compound, symmetry, method, r2SCAN+U frequency of the lowest zone-center optical mode (imaginary reported as negative) [cm⁻¹], highest Γ-point phonon frequency without LO-TO splitting (r2SCAN+U) [cm⁻¹], "min ω_ph(q) over cell-doubling q (r2SCAN+U, < 0 if imaginary) [cm⁻¹]", "lowest phonon frequency ω_min in r2SCAN+U (negative if imaginary, otherwise set to 0) [cm⁻¹]", highest r2SCAN+U phonon frequency [cm⁻¹], centroid of the r2SCAN+U phonon DOS [cm⁻¹], measured
ScPO4, Pnma, "r²SCAN+U, harmonic", 66, 1244, 44, 0, 1252, 497, -
gadolinium orthovanadate, I4₁/amd, "harmonic phonons (r²SCAN+U, with PBEsol+U's Born charges)", 88, 904, 47, 0, 957, 378, highest zone-centre phonon = 884 cm⁻¹ (Raman)